First-principles data

Measurements on unstrained NaAlSi (tetragonal anti-PbFCl type, P4/nmm) find a resistivity of 19700 μΩ cm (along c, 300 K, electrical transport). With DFT (PBEsol), we obtain for NaAlSi (P4/nmm, tetragonal) ((001)-plane biaxial strain: -1%) (remark: doubtful) an electron-phonon resistivity at 300 K of 107 μΩ·cm.
Experimentally, unstrained Al (fcc, Fm-3m) has a resistivity of 2.7 μΩ cm (bulk). With r2SCAN meta-GGA, we obtain for Al (+0.5% [110] uniaxial strain) an electron-phonon resistivity at 300 K of 2 μΩ·cm.
With r2SCAN meta-GGA, we obtain for TaWC (P3m1, trigonal) an electron-phonon resistivity at 300 K of 12 μΩ·cm.
As measured, Ti2InC (P63/mmc) has a resistivity of 20 μΩ cm (polycrystal, 295 K). With DFT (PBEsol), we obtain for Ti2InC (P63/mmc) an electron-phonon resistivity at 300 K of 12 μΩ·cm.
Calculations on Pt3Cu (P-6m2, hexagonal) (with the lattice vectors of Ru3Cu) with DFT (PBEsol) yield an electron-phonon resistivity at 300 K of 9 μΩ·cm.
Experiment gives Sc (P63/mmc) a resistivity of 56.2 μΩ cm (electrical conductivity). With r2SCAN meta-GGA, we obtain for hcp Sc (P63/mmc) an electron-phonon resistivity at 300 K of 57 μΩ·cm.
As measured, TaB2 (P6/mmm) has a resistivity of 14 μΩ cm. Calculations on AlB2-type TaB2 (P6/mmm, hexagonal) with DFT (PBEsol) (remark: doubtful) yield an electron-phonon resistivity at 300 K of 9 μΩ·cm.
When unstrained Y2C (R-3m) is measured, the resistivity is 446 μΩ cm (293 K). With DFT (PBEsol), we obtain for Y2C (R-3m, rhombohedral) ((0001)-plane biaxial strain: -3%) an electron-phonon resistivity at 300 K of 38 μΩ·cm.
Calculations on B1 YS ((001)-plane biaxial strain: +0.8%) with r2SCAN meta-GGA yield an electron-phonon resistivity at 300 K of 29 μΩ·cm.
When ScAs (Fm-3m) at ambient pressure is measured, the resistivity is 219 μΩ cm (powder, 300 K, four-lead). Calculations on rocksalt ScAs (under 4 GPa) with DFT (PBEsol) yield an electron-phonon resistivity at 300 K of 12 μΩ·cm.
With DFT (PBEsol), we obtain for cubic YSn3 an electron-phonon resistivity at 300 K of 21 μΩ·cm.
As measured, unstrained TiB2 (P6/mmm) has a resistivity of 7 μΩ cm. With DFT (PBEsol), we obtain for hexagonal TiB2 ((0001)-plane biaxial strain: +2%) (remark: doubtful) an electron-phonon resistivity at 300 K of 7 μΩ·cm.